We ran DFT-PBEsol on RbNaTe in P4/nmm and found that its volume is 36.3 Å³/atom.
When tetragonal ZnCdGeSe$_{4}$ in I$\bar{4}$ (-2.4% uniaxial strain parallel to [100]) is calculated with DFT (r2SCAN), the lattice constant c is 11.82 Å, the density is 5.249 g/cm³, the mean distance to the nearest neighbour is 2.433 Å, the shortest distance from Se to its first shell of neighbours is 2.379 Å, the longest distance from Se to its first shell of neighbours is 2.642 Å and the mean transverse strain is 1.026 %.
When tetragonal InBa$_{2}$O$_{4}$ in I4/mmm is calculated with hybrid DFT (HSE06), the density of states within about 0.2 eV of the Fermi level is 0.419 states/eV per atom.
We ran DFT (r2SCAN) on cubic MoV in Fd$\bar{3}$m and found that its volume is 14.4 Å³/atom.
We ran DFT-PBEsol on MoP in P-6m2 (+3% biaxial strain in the (11-20) plane) (remark: without LO-TO splitting) and found that its highest zone-center phonon is 386 cm-1. When unstrained MoP (P-6m2) is measured, the highest zone-centre phonon is 409 cm⁻¹ (single crystal, Raman at room temperature).
We ran PET-OMat-S (machine-learned potential) on rhombohedral ordered Cd$_{0.8}$Hg$_{0.2}$S in R3m (remark: without LO-TO splitting) and found that its highest zone-center phonon is 280 cm-1.
When Y2AgAuTe in P-6m2 is calculated with MACE-MPA-0 (machine-learned potential) (remark: without LO-TO splitting), the highest zone-center phonon is 182 cm-1.
When triclinic CsSiTe$_{3}$ in P$\bar{1}$ is calculated with HISS+SOC, the electron effective mass is 0.53 m_e.
We ran MACE-MPA-0+D3(BJ) (machine-learned potential) on rhombohedral W$_{2}$SrBa$_{2}$O$_{9}$ in R$\bar{3}$m (remark: doubtful: the cell and its end members may not have kept one structure) and found that its energy of mixing from Ba3W2O9 and Sr3W2O9 in the R-3m structure is -9.279 meV/atom.
When CaYTiPt2 in I-4m2 is calculated with PBEsol+DMFT, the largest lasting moment of a d shell in the paramagnet is 0.336 μB, the largest instantaneous moment of a d shell is 1.666 μB and the mass enhancement of the quasiparticles is 1.182.
We ran DFT-PBEsol on NaAcSbH in P-6m2 and found that its volume is 22.8 Å³/atom.
When orthorhombic Al$_{2}$In$_{2}$NP$_{3}$ in Pmm2 (+3% uniaxial strain parallel to [010]) is calculated with MVS, the computed band gap is 0.79 eV.
When TaW5 in Cmmm (-2.4% uniaxial strain along [001]) is calculated with DFT (r2SCAN), the lattice constant a is 4.547 Å, the lattice constant b is 9.630 Å, the lattice constant c is 4.396 Å, the density is 18.98 g/cm³, the mean distance to the nearest neighbour is 2.712 Å and the shortest distance from Ta to its first shell of neighbours is 2.730 Å.
When 8H-ZnS (biaxial ε$_{∥}$ = -1.2%, (10$\bar{1}$0) plane) is calculated with HISS, the computed smallest direct gap is 3.982 eV, the energy relative to the unstrained cell is 2.629 meV/atom and the mean in-plane stress, positive in tension is -1.804 GPa. In the lab, unstrained ZnS (8H, P63mc) shows a band gap of 3.83 eV.
When rhombohedral Cu$_{2}$LiSr in R$\bar{3}$m is calculated with LDA+SOC (remark: doubtful), the density of states within about 0.2 eV of the Fermi level is 0.367 states/eV per atom.
We ran mBJ on InAlP2 in P-4m2 (+3% biaxial strain in the (001) plane, other dimensions held) and found that its computed smallest direct gap is 2.249 eV. In experiments on In0.5Al0.5P (zincblende random alloy, F-43m), the smallest direct gap is 2.6 eV (film, low-temperature optical absorption).
When cubic ReO$_{3}$ (external pressure of 6 GPa) is calculated with DFT (r2SCAN) (remark: without LO-TO splitting), the highest zone-center phonon is 750 cm-1.
When orthorhombic ordered Ga$_{0.75}$Al$_{0.25}$P$_{0.25}$As$_{0.75}$ in Pmm2 (+1.5% uniaxial strain parallel to [010]) is calculated with DFT-PBEsol, the computed band gap is 0.84 eV.
We ran DFT (LDA) on tetragonal CdAs$_{2}$ in I4$_{1}$22 (-1.6% uniaxial strain parallel to [001]) (remark: without LO-TO splitting) and found that its highest zone-center phonon is 259 cm-1.
We ran DFT-PBEsol on rhombohedral CuV$_{3}$Ti$_{2}$ in R$\bar{3}$m and found that its density of states within about 0.2 eV of the Fermi level is 1.126 states/eV per atom, its shear modulus (Hill average) is 74.34 GPa, its Young's modulus (Hill average) is 193.9 GPa, its elastic constant C11 is 251.9 GPa, its elastic constant C12 is 127.5 GPa and its elastic constant C13 is 104.4 GPa.
When rhombohedral ordered GaP$_{0.125}$As$_{0.625}$Sb$_{0.25}$ in R3m is calculated with hybrid DFT (HSE06), the electron effective mass is 0.06 m_e.
When tetragonal RhZr$_{2}$Mg in P4mm (external pressure of 6 GPa) is calculated with CHGNet 0.3.0 (machine-learned potential), the volume is 18.8 Å³/atom.
When NiBiSe in Pmn21 is calculated with hybrid DFT (HSE06), the elastic Debye temperature is 250.8 K.
When Sr6Ag3Al2Sn in C2 is calculated with DFT-PBEsol, the volume is 31.7 Å³/atom.